We ran GGA-PBEsol on Zn2Hg2STe3 in R3m and found that its atomic volume is 28.8 Å3/atom.

When B2CaRu3 in P6/mmm is calculated with DFT-LDA, the atomic volume is 12.6 Å3/atom.

Experiment gives unstrained MnGa2Se4 (I-4) a volume of 24.76 Å³/atom (diffraction). We ran DFT-LDA on MnGa2Se4 in I-4 (-1.2% biaxial strain in the (001) plane) and found that its atomic volume is 23.0 Å3/atom.

In experiments on MgSiO3 (Pbca), the volume is 10.42 Å³/atom (diffraction). When MgSiO3 in Pmma is calculated with rev-vdW-DF2, the atomic volume is 11.1 Å3/atom.

We ran r2SCAN+D3(BJ) on γ-indium(II) selenide (at 3 GPa) and found that its atomic volume is 27.2 Å3/atom.

We ran HSE on NiAs-type titanium monoarsenide in P63/mmc (at 2 GPa) and found that its atomic volume is 17.1 Å3/atom.

We ran PET-OMat-S+D3(BJ) (machine-learned potential) on BrIO2Sc2 in P4mm and found that its atomic volume is 19.2 Å3/atom.

When Nb2Ru2CN2 in Imm2 is calculated with HSE, the atomic volume is 11.1 Å3/atom.